First-principles data

crystal  symmetry  theory  atomic volume [Å³ per atom]  experimental value
K4MgTe3O12  #1  r²SCAN  15.2  -
CrTeBr  #109  r²SCAN+rVV10  26.4  -
Cs2NaCrCl6  #225  r²SCAN+U  27.5  -
manganese difluoride (MnF2)  #227  r²SCAN  16.3  MnF2 (P42/mnm): volume = 13.10 Å³/atom (diffraction)